Computed values

1. red copper oxide in Pn-3m: DD-r2SCANH computed E_gap 1.80 eV [experiment: band gap = 2.17 eV]
2. intermetallic Co2MnFe in P4/mmm: HSE computed E_gap 0.00 eV
3. AlAsGa2P2 in Imm2: mTASK computed E_gap 2.57 eV
4. intermetallic MgTiPtCu in F-43m, cell parameters taken from MgTiPtPd: HSE12s computed E_gap 0.00 eV
5. WO2 in Fm-3m: optB88-vdW computed E_gap 0.00 eV
6. calcium copper carbide CaCuC2 in Amm2: HSE computed E_gap 0.00 eV
7. Ba2CaCdC4O12 in Pm: HSE computed E_gap 5.48 eV
8. PtS2Se2Sn in C2: HSE computed E_gap 0.32 eV
9. alpha-Bi2O5Se: r2SCAN+rVV10 computed E_gap 3.32 eV
10. AlGaS2Se in Cm, +0.5% biaxial strain parallel to (100): QSGW computed E_gap 3.91 eV
11. hafnium nickel germanide HfNiGe in P6_3mc: HSE computed E_gap 0.00 eV
12. B4GaP4Sb in Imm2: v2-sregTM computed E_gap 0.00 eV
13. magnesium zinc telluride MgZn5Te6 in Pmm2: RS-DDH computed E_gap 2.29 eV
14. dicesium oxide in Fm-3m: HSE computed E_gap 2.79 eV [experiment: Cs2O (R-3m): band gap = 2.0 eV]
15. magnesium cadmium zinc oxide MgCd2ZnO4 in R3m: HSE computed E_gap 1.49 eV
16. LaCuSi in P-6m2, on the lattice of LaZnSi: HSE computed E_gap 0.00 eV
17. lutetium gallium aluminum nitride Lu2GaAl2N5 in I-4m2: HISS computed E_gap 3.66 eV
18. rubidium gold silver selenide Rb2AuAgSe2 in C2/m: r²SCAN computed E_gap 1.94 eV
19. wurtz-kesterite Ag2S4SiZn, -3% uniaxial deformation along [001]: HSE computed E_gap 2.94 eV [experiment: unstrained Ag2S4SiZn (Pc): optical gap = 3.28 eV (at an unstated temperature, by diffuse reflectance spectroscopy)]
20. Ba2SeTe in P4/mmm: TM computed E_gap 1.72 eV
21. indium aluminum nitride In2Al3N5 in R3m: GGA-PBEsol computed E_gap 0.96 eV
22. GeSi9C2 in Pmm2, +1.6% uniaxial strain along [100]: GFN1-xTB (tight binding) computed E_gap 0.33 eV
23. AsBr6Li2Rb in R-3: r²SCAN computed E_gap 3.42 eV
24. intermetallic NbCo2Cu in Immm: HSE computed E_gap 0.00 eV
25. intermetallic TiPd7 in I4/mmm, +2.4% biaxial strain parallel to (100): HSE computed E_gap 0.00 eV
26. intermetallic Ta2NbW5 in Pmm2: HSE computed E_gap 0.00 eV
27. BiGeLu in Cmcm: PBEsol+SOC computed E_gap 0.00 eV
28. rubidium potassium zinc oxide RbKZnO2 in I4mm: BLYP computed E_gap 1.95 eV
29. barium copper silver oxide Ba2Cu3AgO4 in C2/m, at a pressure of 3 GPa: r2SCANh computed E_gap 2.71 eV
30. hafnium nickel boride HfNi2B2 in I4/mmm: LDA computed E_gap 0.00 eV
31. HfInS in P4/nmm: HSEsol+SOC computed E_gap 0.00 eV
32. LiNbO3-type MgTiO3 in R3c, +2% biaxial strain in the (10-10) plane, other dimensions held: r²SCAN computed E_gap 3.85 eV [experiment: unstrained MgTiO3 (geikielite, R-3): band gap = 3.7 eV]